First-principles data

Compound  Symmetry  System  Functional  Remark  Result  observed
YNbSe4  I41/a  -  mBJ  -  theoretical lowest direct bandgap 0.751 eV  -
CdSe<sub>3</sub>Te<sub>2</sub>Zn<sub>4</sub>  Cm  -  DFT (r2SCAN)  -  volumetric mass density 5.517 g/cm³; average nearest-neighbor distance 2.519 angstrom; a 13.87 angstrom; lattice parameter b 4.187 angstrom; length of lattice vector c 10.33 angstrom; β (conventional cell) 119.7 degrees  -
Ag<sub>2</sub>GeS<sub>2</sub>Se<sub>2</sub>Zn  Fmm2  -  SevenNet-l3i5 (machine-learned potential)  -  lowest zone-center optical phonon frequency (negative if imaginary) 39.49 cm⁻¹  -
SSeZn<sub>2</sub>  Cm  ordering with Cm symmetry, 61% of pairs unlike  SCAN  doubtful: it includes the strain energy of another functional's geometry  energy difference ΔE with respect to the Cm arrangement having 44% dissimilar-atom pairs -3.096 meV per atom  -
Sc3Ni2Ag  P4/mmm  +2.4% biaxial strain in the (100) plane  DFT (PBEsol)  -  average DOS within approximately ±0.2 eV of the Fermi level 0.756 states/eV per atom; strain energy per atom 7.439 meV per atom; mean in-plane stress σ<sub>∥</sub> (positive = tensile) 3.140 GPa  -
Cl<sub>3</sub>CsV  P6<sub>3</sub>/mmc  ε<sub>biax</sub> = +0.5% in the (0001) plane  vdW-DF2  doubtful: the run may have ended in a false, metastable or unconverged electronic or spin state  highest spin moment of any atom 2.109 Bohr magnetons  unstrained Cl3CsV (P63/mmc): ordered moment 1.97 μB (for V, neutron diffraction)
MnS<sub>4</sub>SiTl<sub>2</sub>  I-42m  -  DFT (PBEsol)  -  magnetic moment 0.00 μB/atom  -
Ca2CoCuO4  Cmmm  -  BEEF-vdW  -  average DOS within approximately ±0.4 eV of the Fermi level 0.340 states/eV per atom; near-E<sub>F</sub> spin polarization -42.30 %; highest spin moment of any atom 2.357 Bohr magnetons  -
HfPdSi  Pnma  ε<sub>biax</sub> = -1.5% in the (001) plane  HSE03  -  theoretical electronic band gap 0.00 eV  -
Mo<sub>6</sub>Ni<sub>7</sub>  R-3m  uniaxial strain ∥ [1-100]: +1%  DFT (r2SCAN)  -  a 4.748 angstrom; length of lattice vector c 25.52 angstrom; volumetric mass density 9.939 g/cm³; average nearest-neighbor distance 2.454 angstrom; distance from molybdenum to the closest atom in its first coordination shell 2.411 angstrom; first-shell Mo bond distance (max.) 3.019 angstrom  -
AsPtS  P2<sub>1</sub>3  -  WC  -  enthalpy of formation -0.44 eV atom⁻¹  -
Mn<sub>2</sub>NiO<sub>8</sub>  P-3  parallel magnetic moments  hybrid DFT (HSE06)  doubtful  theoretical electronic band gap 1.72 eV  -
Cd<sub>4</sub>S<sub>2</sub>SeTe  Amm2  ε<sub>biax</sub> = -0.8% in the (100) plane  DFT (r2SCAN)  -  atomic volume 28.4 Å3/atom  -
Fe2InGa3Se8  C2  spins alternating (001) planes  MS-PBEl  -  highest spin moment of any atom 3.310 Bohr magnetons  -
BaPbTi2O6  Pmm2  -  evGW0@r2SCAN  -  theoretical electronic band gap 4.42 eV  -
CuNi<sub>2</sub>Pd<sub>2</sub>  Cmcm  -  DFT (r2SCAN)  -  magnetic moment 0.41 μB/atom  -
AsBiGa<sub>2</sub>  I-42d  -  WC  -  theoretical electronic band gap 0.00 eV  -
CdHgMg<sub>4</sub>S<sub>6</sub>  P2/m  -  TASK  -  reciprocal of the direction-averaged inverse hole effective mass 0.678 m_e  -
Ga<sub>2</sub>GdMnRu  I-4m2  -  PET-OMat-S (machine-learned potential)  -  enthalpy of formation -0.38 eV atom⁻¹  -
Ce<sub>2</sub>S<sub>2</sub>Te  I4/mmm  -  MACE-MPA-0 (machine-learned potential)  -  elastic stiffness constant C<sub>44</sub> 0.46 GPa; ν<sub>H</sub> 0.391  -
NbS<sub>8</sub>Se<sub>2</sub>Sn<sub>4</sub>  P3m1  under +4.5% shear between [11-20] and [0001]  r2SCAN+rVV10  -  average nearest-neighbor distance 2.564 angstrom; distance from selenium to the closest atom in its first coordination shell 2.638 angstrom; first-shell Se bond distance (max.) 2.667 angstrom  -
O<sub>7</sub>Sc<sub>2</sub>Ti<sub>2</sub>  Fd-3m  -  SevenNet-l3i5 (machine-learned potential)  -  Voigt–Reuss–Hill shear modulus 88.18 GPa; VRH Young's modulus 229.8 GPa; elastic stiffness constant C<sub>11</sub> 361.2 GPa; elastic stiffness constant C<sub>12</sub> 111.5 GPa; elastic stiffness constant C<sub>44</sub> 69.67 GPa; ν<sub>H</sub> 0.303  -
Cu3Au-type InNi<sub>3</sub>  -  under +5.4% shear between [110] and [001]  DFT (PBEsol)  -  average DOS within approximately ±0.2 eV of the Fermi level 1.046 states/eV per atom; average band velocity magnitude at E<sub>F</sub> 2.298 10⁵ m/s; near-E<sub>F</sub> spin polarization -44.74 %; highest spin moment of any atom 0.252 Bohr magnetons; strain energy per atom 12.16 meV per atom; shearing stress (τ) 5.805 GPa  -
MnAl2Ge  Cmcm  -1.5% biaxial strain in the (010) plane  PET-OMat-S (machine-learned potential)  -  atomic volume 14.6 Å3/atom  -
AgCu<sub>3</sub>  Pmm2  -  DFT (PBEsol)  -  average DOS within approximately ±0.2 eV of the Fermi level 0.323 states/eV per atom; Voigt–Reuss–Hill shear modulus 44.90 GPa; VRH Young's modulus 122.4 GPa; ν<sub>H</sub> 0.363; longitudinal wave speed c<sub>L</sub> in a polycrystal 4.646 km s⁻¹; polycrystalline transverse sound velocity 2.153 km s⁻¹  -
MgLu2S3  P-3m1  -  DFT (PBEsol)  -  average DOS within approximately ±0.2 eV of the Fermi level 0.252 states/eV per atom; Voigt–Reuss–Hill shear modulus 49.46 GPa; VRH Young's modulus 126.4 GPa; elastic stiffness constant C<sub>11</sub> 152.7 GPa; elastic stiffness constant C<sub>12</sub> 55.29 GPa; elastic stiffness constant C<sub>13</sub> 73.52 GPa  -
AsMnSr  P4/nmm  at 4.5 gigapascals  PET-OMat-S (machine-learned potential)  -  Voigt–Reuss–Hill shear modulus 36.80 GPa; VRH Young's modulus 92.03 GPa; elastic stiffness constant C<sub>11</sub> 130.0 GPa; elastic stiffness constant C<sub>12</sub> 52.79 GPa; elastic stiffness constant C<sub>13</sub> 45.83 GPa; elastic stiffness constant C<sub>33</sub> 58.05 GPa  -
C<sub>3</sub>Ti<sub>2</sub>Zr  Immm  -  DFT (LDA)  -  average DOS within approximately ±0.2 eV of the Fermi level 0.155 states/eV per atom  -
bcc Ar  -  -  HISS  -  theoretical lowest direct bandgap 11.07 eV  Ar (fcc, Fm-3m): band gap 14.2 eV
BFe<sub>6</sub>Si<sub>2</sub>  P-62m  ε<sub>biax</sub> = -1.5% in the (0001) plane  DFT (r2SCAN)  -  (0001) out-of-plane strain 1.781 %  -
Hg<sub>5</sub>PbS<sub>6</sub>  P3m1  -  PET-OMat-S (machine-learned potential)  -  atomic volume 28.4 Å3/atom  -
Se<sub>3</sub>Te<sub>2</sub>  Cc  -  rev-vdW-DF2  -  atomic volume 34.7 Å3/atom  -